{"compound": "Fe₅O₇ (iron oxide)", "space_group": "Cm, No. 8", "method": "r²SCAN+U", "enthalpy of formation [eV per atom]": -1.54}
{"compound": "CdAlSbTe", "space_group": "Pmn2₁, No. 31", "method": "r²SCAN+rVV10", "enthalpy of formation [eV per atom]": -0.37}
{"compound": "Ho5ZnSe4", "space_group": "I4/m", "method": "DFT (r2SCAN)", "enthalpy of formation [eV per atom]": -1.70}
{"compound": "InBrF₂", "space_group": "C2/m, No. 12", "method": "HSE06+D3", "enthalpy of formation [eV per atom]": -2.02}
{"compound": "intermetallic MgZr₅Ru₆", "space_group": "P3̄m1, No. 164", "method": "DFT (r2SCAN)", "enthalpy of formation [eV per atom]": -0.64}
{"compound": "intermetallic SrCu₄Sn₂", "space_group": "I4/mcm, No. 140", "method": "DFT (r2SCAN)", "enthalpy of formation [eV per atom]": -0.23}
{"compound": "aluminate sodalite Cd₄Al₆O₁₂Te", "method": "DFT (r2SCAN)", "enthalpy of formation [eV per atom]": -2.55}
{"compound": "Ho4Zr3O12", "space_group": "P-1", "method": "DFT (r2SCAN)", "enthalpy of formation [eV per atom]": -3.88}
{"compound": "intermetallic Mg₁₆InAl₁₂", "space_group": "I4̄3m, No. 217", "method": "DFT (r2SCAN)", "enthalpy of formation [eV per atom]": 0.00}
{"compound": "intermetallic SrAu₈Bi₃", "space_group": "R3m, No. 160", "method": "r²SCAN+rVV10", "enthalpy of formation [eV per atom]": -0.21}
{"compound": "Co2Te3O8", "space_group": "C2/c", "experiment": "formation enthalpy -1514 kJ/mol (powder, 298.15 K, acid-solution calorimetry in 5 N HCl)", "method": "r²SCAN+U+rVV10", "enthalpy of formation [eV per atom]": -1.24}
{"compound": "Sr₂MnTaO₆ (strontium manganese tantalum oxide)", "space_group": "C2/m, No. 12", "method": "r²SCAN+U", "enthalpy of formation [eV per atom]": -3.09}